Computed values

PBEsol predicts that SnWO5 (Pm) (+0.75% biaxial strain in the (001) plane) has an average volume per atom of 13.8 Å^3/atom.

MACE-MPA-0+D3(BJ) (machine-learned potential) predicts that HfZr3O8 (C2/c) has an average volume per atom of 11.4 Å^3/atom.

PBEsol predicts that Re2WMoO12 (#99) (biaxially strained by +1.6% in the (001) plane) has an average volume per atom of 13.7 Å^3/atom.

PBE predicts that V6AlSb (Pm-3) (-1.5% biaxial strain in the (111) plane) has an average volume per atom of 14.4 Å^3/atom.

MACE-MPA-0 (machine-learned potential) gives VWSi4 (#12) (biaxially strained by +1% in the (001) plane) an average volume per atom of 13.3 Å^3/atom.

PBE predicts that ErTi2Fe3Ge3 (#46) has an average volume per atom of 14.9 Å^3/atom.

rev-vdW-DF2 gives AlTiGeN (#187) an average volume per atom of 16.5 Å^3/atom.

PBE predicts that HfTi2VO8 (#3) has an average volume per atom of 12.2 Å^3/atom.

PBEsol predicts that NiAuAg6In4 (#8) (biaxially strained by +2% in the (010) plane) has an average volume per atom of 18.0 Å^3/atom.

PET-OMat-S (machine-learned potential) gives LaBi2FeO6 (#146) an average volume per atom of 15.4 Å^3/atom.

r2SCAN predicts that NbRuCuAl (#47) (biaxially strained by +0.8% in the (001) plane) has an average volume per atom of 14.6 Å^3/atom.

PBEsol gives MnHg2S3 (I-4m2) (+0.5% biaxial strain in the (100) plane) an average volume per atom of 23.4 Å^3/atom.

PBEsol predicts that Sc2AlInN4 (Imma) (Imma order with 46% unlike pairs) has an average volume per atom of 10.9 Å^3/atom.

PET-OMAD-S (machine-learned potential) gives Ti2GaC MAX phase (P63/mmc) an average volume per atom of 13.3 Å^3/atom.

MACE-MPA-0 (machine-learned potential) gives NbWMoSi6 (Imm2) an average volume per atom of 13.9 Å^3/atom.

PET-MAD-S 1.6 (machine-learned potential) predicts that In3GaP4 (#215) has an average volume per atom of 24.2 Å^3/atom.

When unstrained AuZn (Pm-3m) is measured, the volume is 15.48 Å³/atom (diffraction). PET-MAD-S 1.6 (machine-learned potential) predicts that B2 AuZn (#221) (biaxially strained by +2% in the (001) plane) has an average volume per atom of 15.7 Å^3/atom.

PBEsol predicts that WMoN2 (#44) (biaxially strained by +0.8% in the (010) plane) has an average volume per atom of 10.0 Å^3/atom.

EAM (force field) predicts that FePtNi4 (#156) (biaxially strained by -1% in the (0001) plane) has an average volume per atom of 11.4 Å^3/atom.

PET-OMAD-S (machine-learned potential) predicts that AgCu3O2 (#64) (biaxially strained by -2% in the (001) plane) has an average volume per atom of 13.8 Å^3/atom.

PET-OMat-S (machine-learned potential) gives LaMn2Li3 (P6/mmm) (+2.4% uniaxial strain along [1-100]) an average volume per atom of 20.1 Å^3/atom.

CHGNet 0.3.0 (machine-learned potential) gives HfMoSi (#62) an average volume per atom of 16.8 Å^3/atom.

PBEsol+D3(BJ) predicts that MgS2 (#194) has an average volume per atom of 19.6 Å^3/atom.

MEAM (force field) predicts that Ni2Cu3 (#139) (under uniaxial strain of +2% in the [110] direction) has an average volume per atom of 11.5 Å^3/atom.

PBE+U predicts that Li4Ag3VO6 (#146) has an average volume per atom of 12.5 Å^3/atom.

MACE-MPA-0 (machine-learned potential) gives HfZrTiSiO8 (#119) an average volume per atom of 11.9 Å^3/atom.

SevenNet-l3i5+D3(BJ) (machine-learned potential) gives Ba2HgB2O6 (R-3m) (at 8 GPa) an average volume per atom of 13.2 Å^3/atom.

In experiments on unstrained SiO2 (P3221), the volume is 12.56 Å³/atom (diffraction). PET-OMAD-S+D3(BJ) (machine-learned potential) predicts that SiO2 (#15) (under uniaxial strain of -0.75% in the [100] direction) has an average volume per atom of 13.9 Å^3/atom.

PBE predicts that Li2NbBiO6 (R3) (R3 order with 23% unlike pairs) has an average volume per atom of 12.4 Å^3/atom.

LDA predicts that ScNbCo2Sb2 (#160) has an average volume per atom of 17.1 Å^3/atom.

GFN1-xTB (tight binding) gives Ge3C5 (#8) (at 3 gigapascals) an average volume per atom of 12.7 Å^3/atom.

PBEsol predicts that PtCo2Si3 (P4/mmm) has an average volume per atom of 11.6 Å^3/atom.